Calculated properties

r²SCAN gives CdRhTe (F-43m) an electronic DOS in a window of about ±0.2 eV centered on the Fermi energy of 0.546 states/eV per atom, a mean Fermi velocity ⟨vF⟩ of 5.689 10⁵ m/s, a Hill-averaged shear modulus GH of 19.22 GPa, a polycrystalline Young's modulus (Hill) of 54.26 GPa, an elastic modulus C11 of 136.9 GPa and an elastic modulus C12 of 84.49 GPa.
GGA-PBEsol gives Zn2InSb2 (Fmm2) an electronic DOS in a window of about ±0.2 eV centered on the Fermi energy of 0.355 states/eV per atom and a total energy with respect to the P-3m1 structure of 41.59 meV/atom.
GGA-PBEsol predicts that Ta2Mo3 (C2/m) has an electronic DOS in a window of about ±0.2 eV centered on the Fermi energy of 0.544 states/eV per atom.
MS1 predicts that Ni2Ge (P-62m) has an electronic DOS in a window of about ±0.2 eV centered on the Fermi energy of 0.319 states/eV per atom.
OFR2 gives PtAl (R-3m) an electronic DOS in a window of about ±0.2 eV centered on the Fermi energy of 0.263 states/eV per atom and a mean Fermi velocity ⟨vF⟩ of 10.00 10⁵ m/s.
GGA-PBEsol predicts that MnCo2Ge (Fm-3m) (+1% biaxial strain in the (111) plane) has an electronic DOS in a window of about ±0.2 eV centered on the Fermi energy of 0.326 states/eV per atom, a mean Fermi velocity ⟨vF⟩ of 4.963 10⁵ m/s, a spin polarization ratio near the Fermi energy of 96.90 %, a maximum spin magnetic moment on a single atom of 2.996 Bohr magnetons, a strain-induced change in total energy of 3.220 meV/atom and a mean in-plane stress σ∥ (positive = tensile) of 4.470 GPa. When unstrained MnCo2Ge (Fm-3m) is measured, the ordered moment is 3.25 μB (for Mn, XMCD).
rMS-RPBEl gives GdNdO2 (R-3m) an electronic DOS in a window of about ±0.2 eV centered on the Fermi energy of 0.606 states/eV per atom, a mean Fermi velocity ⟨vF⟩ of 3.566 10⁵ m/s, a spin polarization ratio near the Fermi energy of 27.77 % and a maximum spin magnetic moment on a single atom of 6.837 Bohr magnetons.
r²SCAN predicts that RuCo2GeSi2 (Amm2) (+1% uniaxial strain along [001]) has an electronic DOS in a window of about ±0.2 eV centered on the Fermi energy of 0.226 states/eV per atom, a spin polarization ratio near the Fermi energy of 33.69 %, a maximum spin magnetic moment on a single atom of 1.041 Bohr magnetons, a strain-induced change in total energy of 0.714 meV/atom and a uniaxial normal stress (compression negative) of 1.907 GPa.
r²SCAN+SOC gives Ti6In2N (P-3m1) (remark: doubtful: the average over energy may be far from the value at the Fermi level itself, and can even change the other way) an electronic DOS in a window of about ±0.2 eV centered on the Fermi energy of 1.080 states/eV per atom.
GGA-PBEsol predicts that Zr5Se4 (I4/m) (-1% uniaxial strain along [110]) has an electronic DOS in a window of about ±0.2 eV centered on the Fermi energy of 0.628 states/eV per atom, a strain-induced change in total energy of 0.627 meV/atom and a uniaxial normal stress (compression negative) of -0.897 GPa.
optB88-vdW gives Sr2IrPtGa4 (Amm2) (+1.5% biaxial strain in the (001) plane) an electronic DOS in a window of about ±0.2 eV centered on the Fermi energy of 0.433 states/eV per atom.
HSE predicts that MgLa3O (Pm-3m) (at 1 GPa) has an electronic DOS in a window of about ±0.2 eV centered on the Fermi energy of 0.537 states/eV per atom.
DFT-LDA gives NbRu2Ag (P4/mmm) an electronic DOS in a window of about ±0.2 eV centered on the Fermi energy of 0.989 states/eV per atom and a mean Fermi velocity ⟨vF⟩ of 3.427 10⁵ m/s.
GGA-PBEsol gives CaPt2AlSn (P4/nmm) (+2% uniaxial strain along [110]) an electronic DOS in a window of about ±0.2 eV centered on the Fermi energy of 0.548 states/eV per atom, a strain-induced change in total energy of 0.607 meV/atom and a uniaxial normal stress (compression negative) of 0.548 GPa.
SCAN predicts that Pd3Sn4 (R-3m) has an electronic DOS in a window of about ±0.2 eV centered on the Fermi energy of 0.332 states/eV per atom.
r²SCAN+rVV10 gives AgLa2O3H (Immm) an electronic DOS in a window of about ±0.2 eV centered on the Fermi energy of 0.103 states/eV per atom.
GGA-PBEsol gives GePb5C2 (Pm) (remark: doubtful: the k-mesh, or the interpolation on it, may be too coarse) an electronic DOS in a window of about ±0.2 eV centered on the Fermi energy of 0.407 states/eV per atom.
optPBE-vdW gives NbWMoS6 (Cm) an electronic DOS in a window of about ±0.2 eV centered on the Fermi energy of 0.335 states/eV per atom.
r²SCAN+SOC predicts that Au4Ag4Cd (I4/mmm) has an electronic DOS in a window of about ±0.2 eV centered on the Fermi energy of 0.272 states/eV per atom.
rVV10 predicts that SbAlPAs (Pmm2) has an electronic DOS in a window of about ±0.2 eV centered on the Fermi energy of 0.248 states/eV per atom.
optB88-vdW gives Ti3SiO (Pm-3m) an electronic DOS in a window of about ±0.2 eV centered on the Fermi energy of 1.506 states/eV per atom.
r²SCAN predicts that Mo2Ni (I4/mcm) (-0.8% biaxial strain in the (001) plane) has an electronic DOS in a window of about ±0.2 eV centered on the Fermi energy of 0.999 states/eV per atom, a strain-induced change in total energy of 2.597 meV/atom and a mean in-plane stress σ∥ (positive = tensile) of -3.587 GPa.
DFT-LDA predicts that BaPd2Sb2 (I4/mmm) has an electronic DOS in a window of about ±0.2 eV centered on the Fermi energy of 0.398 states/eV per atom.
r²SCAN+D3(BJ) gives ScSi2 (Cmcm) (+4.5% shear strain between [010] and [100]) an electronic DOS in a window of about ±0.2 eV centered on the Fermi energy of 0.349 states/eV per atom, a strain-induced change in total energy of 9.083 meV/atom and a shearing stress (τ) of 3.911 GPa.